DFT results

formula; symmetry; case; measured; functional; remark; electron affinity χ [eV]
LaTaO4; Cmc21; (010) surface, 22.5 Å film; -; GGA-PBE; -; 2.78
InTe; #194; two-dimensional (2D) nanosheet, N = 3 layers; -; HSE06@PBE; -; 4.01
β-Si3N4(0001); -; thickness t = 7.3 Å; Si3N4 (amorphous): electron affinity = 2.1 eV; GGA-PBEsol; -; 3.92
α-V2O5(010); -; thickness t = 11.7 Å; V2O5 (Pmmn): electron affinity = 6.46 eV; LDA; -; 5.86
chalcopyrite CuGaS2; I-42d; (110) surface, 5.6 Å film; -; GGA-PBEsol; -; 4.59
Sn2SSe(11-20); #166; thickness t = 8.3 Å; -; GGA-PBE; -; 3.73
alpha-GeSe; -; two-dimensional (2D) nanosheet, N = 2 layers; GeSe (Pnma): electron affinity = 4.27 eV (ionisation energy less the band gap); PW91; -; 3.56
corundum-type In2O3(0001); -; thickness t = 14.5 Å; In2O3 (Ia-3): electron affinity = 4.5 eV; GGA-PBEsol; -; 5.19
In3P2Sb(100); #119; thickness t = 8.6 Å; -; HSE06+D3(BJ); -; 3.67
chalcopyrite GaAgS2(110); -; thickness t = 6.1 Å; -; PBE0@PBE; -; 3.55
GeC; -; neutral C antisite on the Ge site (C_{Ge}) in a sheet, simulation box of 32 atoms; -; GGA-PBE; -; 3.18
BiAl3AsSb(11-20); #156; thickness t = 8.6 Å; -; LDA; -; 4.26
antifluorite SnMg2(111); #225; thickness t = 15.7 Å; -; r2SCAN+rVV10; -; 3.03
Ti2ZrHfO8(010); #44; thickness t = 10.1 Å; -; SCAN; -; 5.34
Al2ScInO6(010); #14; thickness t = 5.1 Å; -; GGA-PBE; -; 3.90
TiZrO4(100); #119; thickness t = 3.9 Å; -; GGA-PBEsol; -; 3.61
Sc2F3Br3; #146; two-dimensional (2D) nanosheet, N = 3 layers; -; PBE0+D3(BJ); doubtful; 2.05
Ge2SSe; -; sheet, under -1.2% of biaxial strain in its plane; -; HSEsol; -; 3.28
Zn2CdS2Se(100); #44; thickness t = 3.9 Å; -; HSE06@PBE; -; 3.16
BiNbLi2O6(11-20); #148; thickness t = 5.2 Å; -; GGA-PBEsol; -; 5.57
V4GaS8; F-43m; (001) surface, 4.8 Å film; -; GGA-PBEsol; -; 5.20
TaAs(100); #109; thickness t = 3.4 Å; -; GGA-PBEsol; -; 4.87
HgCdSSe(11-20); #160; thickness t = 8.6 Å; -; LDA; -; 5.00
Cs2SiF6(110); #225; thickness t = 9.4 Å; -; r²SCAN; -; 0.81